* rhombohedral AgBiSe2 (R-3m): hybrid DFT (HSE06) calculated electronic band gap 0.74 eV [experiment: AgBiSe2 (P-3m1): band gap = 0.6 eV (at an unstated temperature)]
* As1 In3 S1 Se2 (R3m): HSE06 with spin-orbit coupling calculated electronic band gap 0.94 eV
* Mn2 S4 Sn1 (Cmmm): hybrid DFT (HSE06) calculated electronic band gap 1.44 eV
* Ca2 N1 Pb1 (Cmcm): DFT (r2SCAN) calculated electronic band gap 0.00 eV
* Au1 Cs1 H2 O2 (P1): hybrid DFT (HSE06) calculated electronic band gap 4.79 eV
* NaSnAs (P63mc), start: r²SCAN: GW (G₀W₀@r2SCAN) calculated electronic band gap 0.97 eV [experiment: band gap = 0.65 eV (powder, diffuse reflectance)]
* Br3 Ge1 K1 (R3c): r2SCAN+rVV10 calculated electronic band gap 1.95 eV
* Fe1 K1 Se2 (I-4m2): hybrid DFT (HSE06) calculated electronic band gap 1.47 eV
* Ca1 Cu1 P1 (P6_3/mmc): hybrid DFT (HSE06) calculated electronic band gap 0.41 eV [experiment: Ca1 Cu1 P1 (hexagonal, planar Cu-P sheets, P63/mmc): optical gap = 2.5 eV (film, optical transmission and reflection)]
* Ac1 Ba1 Sb1 (I4/mmm): r2SCAN+rVV10 calculated electronic band gap 0.00 eV
* Mg1 Mo3 S4 (P1): hybrid DFT (HSE06) calculated electronic band gap 1.96 eV
* Li2BeSbH (R3m): hybrid DFT (HSE06) calculated electronic band gap 1.99 eV
* cristobalite-like GeSe2 (I-42d): hybrid DFT (HSE06) calculated electronic band gap 2.37 eV [experiment: GeSe2 (amorphous): optical gap = 2.24 eV (298 K, approximate)]
* K2LiAlH3F3 (R3m): hybrid DFT (HSE06) calculated electronic band gap 5.96 eV
* Pb3O2(OH)2 (P-421c): r2SCAN+rVV10 calculated electronic band gap 3.19 eV
* Br1 Li3 S3 Ti1 (Pmm2): GW (G₀W₀@r2SCAN) calculated electronic band gap 2.29 eV
* F1 H3 O7 Sc4 (Pm): GW (G₀W₀@r2SCAN) calculated electronic band gap 6.66 eV
* As1 Ga4 In1 P4 (Imm2): hybrid DFT (HSE06) calculated electronic band gap 1.74 eV
* anti-rutile Ti2N: DFT (r2SCAN) calculated electronic band gap 0.00 eV
* C2 Li1 O6 Sb1 (R-3): DD-r2SCANH with spin-orbit coupling calculated electronic band gap 5.39 eV
* Au1 Sb1 Sr1 (P-6m2): DFT (PBE) calculated electronic band gap 0.00 eV
* BePtSe2 (P42/mmc): hybrid DFT (HSE06) calculated electronic band gap 1.68 eV
* Au1 Ge1 Sc1 (P-6m2): DFT (r2SCAN) calculated electronic band gap 0.00 eV
* Bi1 Hg2 Pb1 Sr2 (P3m1), no spin: DFT (r2SCAN) calculated electronic band gap 0.00 eV